Formula	Symmetry	System	Theory	V/N [A^3/atom]	experiment
germanium oxide	Pna21, #33	-	r2SCAN	15	GeO2 (P42/mnm): volume 9.26 Å³/atom (diffraction)
Ga4AlAsSb4	R3m	-	r2SCAN	28	-
intermetallic IrSn2	Fm-3m, #225	-	r2SCAN	22	volume 21.22 Å³/atom (diffraction)
calcium magnesium tin germanide Ca4Mg4Sn3Ge	I4mm, #107	-	r²SCAN+SOC	27	-
barium aluminum germanide Ba2Al3Ge	P-6m2, #187	-	r2SCAN	30	-
Nb3Mo3PtAl	Pmm2	-	TM	16	-
intermetallic W2Ru3Al	P4/mmm, #123	-	PBEsol	14	-
Mg3NSb	Pm-3m, #221	P = 6 GPa	optB88-vdW	16	-